Calculated properties

[r²SCAN+rVV10] trigonal Ca3ThTl2Pb6 in P-3m1, no. 164: volume per atom = 30.8 Å3/atom
[r²SCAN+U] orthorhombic V2W2O11 in Pnma, no. 62, non-spin-polarized: volume per atom = 14.7 Å3/atom
[GGA-PBEsol] tetragonal Li2PtSi in P4/mmm, no. 123: volume per atom = 13.0 Å3/atom
[LDA] orthorhombic dimolybdenum carbide in Pbcn, no. 60: volume per atom = 12.0 Å3/atom
[r²SCAN+U] La3YCr4O16 in P1: volume per atom = 13.4 Å3/atom
[r²SCAN+U] MnFe2O5 in Cc: volume per atom = 10.1 Å3/atom
[r²SCAN] monoclinic W2CoNi4 in C2/m, no. 12: volume per atom = 11.9 Å3/atom
[SCAN] WMoRu2 in Pmm2: volume per atom = 14.5 Å3/atom
[optB86b-vdW] hexagonal Zn2GaAl3 in P63/mmc, no. 194: volume per atom = 16.1 Å3/atom
[r²SCAN+rVV10] tetragonal silver metagermanate in P42/n, no. 86: volume per atom = 14.3 Å3/atom
[r²SCANh] tetragonal Ag3TaO4 in P4122, no. 91: volume per atom = 14.0 Å3/atom
[r²SCAN+U] monoclinic TlCoPO4 in P21, no. 4: volume per atom = 15.2 Å3/atom
[r²SCAN+U] monoclinic Tl4TiSnO6 in P21/c, no. 14: volume per atom = 17.0 Å3/atom
[r²SCAN] TbB3O6 in Pbcn: volume per atom = 9.8 Å3/atom; vs lab value: TbB3O6 (C2/c): volume = 9.72 Å³/atom (293 K, diffraction)
[r²SCAN] CaSi2B2O8 in P-1: volume per atom = 8.3 Å3/atom; vs lab value: CaSi2B2O8 (Pnma): volume = 10.45 Å³/atom (298 K, diffraction)
[r²SCANh] Lu2WO6 in P2/c: volume per atom = 11.9 Å3/atom; vs lab value: volume = 11.96 Å³/atom (300 K, diffraction)